When moganite (SiO2) (space group C2/c) (-3% uniaxial strain along [100]) is calculated with non-SCC DFTB (tight binding), the volume is 12.2 Å³ per atom. Measurements on unstrained SiO2 (C2/c) find a volume of 12.67 Å³/atom (298 K, diffraction).

We ran MS1 on VC (vanadium(IV) carbide) (space group P6_3/mmc) (optimized from the NiAs prototype) and found that its volume is 9.4 Å³ per atom. As measured, VC (Fm-3m) has a volume of 9.14 Å³/atom (diffraction).

When ordered In0.5Al0.5N (space group P3m1) is calculated with PET-OMat-S (machine-learned potential), the volume is 13.3 Å³ per atom.

When MgGeN2 (space group Cm) is calculated with DFT (PBEsol), the volume is 11.8 Å³ per atom.

When TiCr2Ag9 intermetallic (space group P4/mmm) is calculated with r2SCAN meta-GGA, the volume is 17.3 Å³ per atom.

When strontium zirconium nitride (SrZrN2) (space group I-42d) (under 1.5 GPa pressure) is calculated with DFT (PBEsol), the volume is 17.0 Å³ per atom.

We ran DFT (PBEsol) on RbNa2Au3BiP (space group R3m) and found that its volume is 25.5 Å³ per atom.

We ran DFT (PBEsol) on InAl3PBi3 (space group Pmm2) and found that its volume is 29.7 Å³ per atom.

When strontium selenide (SrSe2) (space group Pnnm) is calculated with HSE06 hybrid DFT, the volume is 33.6 Å³ per atom.

We ran r2SCAN meta-GGA on In5As2Sb3 (space group Imm2) and found that its volume is 32.4 Å³ per atom.

When ruthenium indium fluoride (RuInF6) (space group R-3m) is calculated with SevenNet-l3i5 (machine-learned potential) (remark: not the ground state), the volume is 16.3 Å³ per atom.

We ran DFT (PBEsol) on manganese copper silicide (MnCuSi2) (space group P2_1) and found that its volume is 11.5 Å³ per atom.

When HfCl4 (space group P2/c) is calculated with PET-MAD-S 1.6+D3(BJ) (machine-learned potential), the volume is 27.2 Å³ per atom. Experimentally, it has a volume of 27.35 Å³/atom (diffraction).

We ran MEAM (force field) on Mn13Co2 intermetallic (space group C2/m) (under 5 GPa pressure) and found that its volume is 11.8 Å³ per atom.

When tin telluride (SnTe3) (space group Cmcm) is calculated with r²SCAN+rVV10, the volume is 31.8 Å³ per atom.

We ran SevenNet-l3i5 (machine-learned potential) on Nb3Si5C8 (space group P3m1) and found that its volume is 11.9 Å³ per atom.